formula	symmetry	system	lab value	method	calculated band gap [eV]
monoclinic AgYSr₂Se₄	P2/m	-	-	DD-PBE0	1.78
triclinic Ga₄TeS₃H₄	P1	-	-	HISS	2.52
LiAgAl2Se4	I-42m	+3.6% shear strain between [110] and [001]	-	SCAN	2.02
Ba2BiI	R-3m	-	-	r²SCAN	1.20
tetragonal SrBaLi₂Sb₂	P4̄m2	-	-	DD-r²SCANH	2.47
monoclinic Pb₂Ag₂S₃	C2/m	lattice parameters set to Na₂Pb₂S₃ values	-	evGW@r²SCAN	1.63
rhombohedral CuRb₅SbAs	R3m	-	-	ωB97X	4.92
K2AuF	R-3m	on the lattice of Rb2AuF	-	r²SCAN-L	1.85
tetragonal RbKH₂F₄	I422	P = 8 GPa	-	HSE	9.85
rhombohedral Al₇P₂As₃Sb₂	R3m	(101̄0) plane strained biaxially by -1.5%	-	r²SCAN+D3(BJ)	0.42
monoclinic Zn₃MgHg₂S₆	Cm	-	-	RS-DDH	2.03
ZnO2	Pa-3	+0.5% biaxial strain in the (110) plane	ZnO2 (Pa-3): band gap 4.6 eV (nanostructure, optical absorption)	HSE	4.42
Ba2ScO3	Immm	-	-	rev-vdW-DF2	0.00
bct Si	I4/mmm	-0.75% [001] uniaxial strain	unstrained Si (diamond structure, Fd-3m): band gap 1.1 eV (0 K)	HSE	0.76
cubic SnInAs	F4̄3m	-	-	HSE	0.00
BaAs2B2O7	R32	-	-	HSE	5.06